Computed values

With PBEsol+DMFT, we obtain for CuNiCo (space group P4mm) a largest lasting moment of a d shell in the paramagnet of 1.211 μB, a largest instantaneous moment of a d shell of 1.711 μB and a mass enhancement of the quasiparticles of 2.983.
With LDA, we obtain for ZnMg2BN3 (space group P63/mmc) a formation energy of -1.1 eV per atom.
Calculations on FeSi-type RuSi (space group P213) (+0.5% uniaxial strain along [110]) with TPSSh yield a calculated band gap of 0.7 eV. Measurements on unstrained RuSi (P213) find a band gap of 0.31 eV (activated resistivity).
With r2SCAN, we obtain for Rh2TaB4 (space group Immm) a longest distance from B to its first shell of neighbours of 1.844 Å.
Calculations on NaGaO2 (space group R-3m) with LDA (remark: without LO-TO splitting) yield a highest zone-center phonon of 573 cm⁻¹.
Calculations on LaSc2NC2 (space group P-3m1) (on the lattice of LaSc2NO2) with HSE06 yield a lowest optical phonon at the zone centre (negative if imaginary) of 114.0 cm⁻¹.
With r2SCAN+SOC, we obtain for Zr2InScC4 (space group Cmmm) a volume of 13 Å³ per atom.
With PBEsol, we obtain for SrCa2NSb (space group P4/mmm) a lowest optical phonon at the zone centre (negative if imaginary) of 71.06 cm⁻¹.
Calculations on Mg4AgRb3Sb4 (space group I4mm) with PET-OMAD-S (machine-learned potential) yield a highest zone-centre vibration of the computed cell of 294.1 cm⁻¹.
With PBEsol, we obtain for HfTiN2O (space group I4mm) (remark: without LO-TO splitting) a highest zone-center phonon of 803 cm⁻¹.
Calculations on CdBeSe2 (space group P-4m2) with r2SCAN50 yield a calculated smallest direct gap of 4.973 eV.
With r2SCAN, we obtain for SnLiCsBr2Cl4 (space group C2) a formation energy of -1.6 eV per atom.
With HSE06, we obtain for Au4Si (space group I-42m) (-4.5% uniaxial strain along [110], other dimensions held) a density of states within about 0.2 eV of the Fermi level of 0.094 states/eV per atom, an energy relative to the unstrained cell of 16.21 meV/atom and a uniaxial stress, positive in tension of -6.896 GPa.
With MACE-MPA-0 (machine-learned potential), we obtain for MgCu2I4 (space group I-42m) a shear modulus (Hill average) of 7.92 GPa, a Young's modulus (Hill average) of 20.36 GPa, an elastic constant C11 of 21.80 GPa, an elastic constant C12 of 13.17 GPa, an elastic constant C13 of 12.15 GPa and an elastic constant C33 of 23.66 GPa.
With LDA, we obtain for SeO2 (space group Ama2) a calculated smallest direct gap of 3.786 eV.
With HSE06, we obtain for GaS (gallium monosulfide) (space group Pnnm) a calculated band gap of 3.0 eV. Experiment gives GaS (β) a band gap of 2.5 eV (indirect).
With r2SCAN, we obtain for VGeP (space group I4mm) a formation energy of -0.3 eV per atom.
Calculations on tetragonal Heusler SnRh2Fe with SevenNet-0 (machine-learned potential) (remark: not the ground state) yield a formation energy of -0.3 eV per atom.
With HSE12s, we obtain for AgAuHf (space group I4mm) a density of states within about 0.2 eV of the Fermi level of 0.384 states/eV per atom and a mean Fermi velocity of 2.446 10⁵ m/s.
With PET-MAD-S 1.6 (machine-learned potential), we obtain for LaYCu2Ge2 (space group P-3m1) a bulk modulus of 80 GPa.
With PBEsol, we obtain for SnNi (space group Pmmn) a lowest optical phonon at the zone centre (negative if imaginary) of 78.51 cm⁻¹.
Calculations on Sn5C (space group P-6m2) with optB86b-vdW yield a density of states within about 0.4 eV of the Fermi level of 0.348 states/eV per atom.
Calculations on V2HfSnS8 (space group P2/m) (on the lattice of SnHfNb2S8) with HSE03 yield a magnetic moment of 0.2 μB per atom.
With optB88-vdW, we obtain for Ni2ZnSb (space group Fm-3m) a calculated band gap of 0.0 eV.
Calculations on gray arsenic (space group R-3m) with PBEsol (remark: without LO-TO splitting) yield a highest zone-center phonon of 229 cm⁻¹. When it is measured, the highest zone-centre phonon is 255.7 cm⁻¹ (single crystal, Raman scattering at room temperature).
With r2SCAN, we obtain for InAl4P3Se3 (space group Pmm2) a static dielectric constant of 9.
Calculations on Nb2SrCa3O9 (space group P-3m1) with HSE06 yield a calculated band gap of 4.5 eV.
With Stillinger-Weber (force field), we obtain for ordered Hg0.25Zn0.75Se0.25Te0.5S0.25 (space group Pm) a bulk modulus of 72 GPa.
Calculations on NiZrSi (space group P4/nmm) with SCAN yield a volume of 15 Å³ per atom.
Calculations on Al6NbMo (space group C2/m) with LAK yield a magnetic moment of 0.1 μB per atom.
Calculations on BaGa2O4 (barium gallate) (space group Ama2) with PBEsol yield a mean electronic relative permittivity of 3.513 and a long-wavelength refractive index (mean over directions) of 1.874.
With MACE-MPA-0 (machine-learned potential), we obtain for ordered AgGa2.5Al0.5 (space group I4/mmm) an elastic constant C11 of 45.46 GPa, an elastic constant C12 of 55.85 GPa, an elastic constant C13 of 46.04 GPa, an elastic constant C33 of 55.91 GPa and an elastic constant C44 of -5.48 GPa.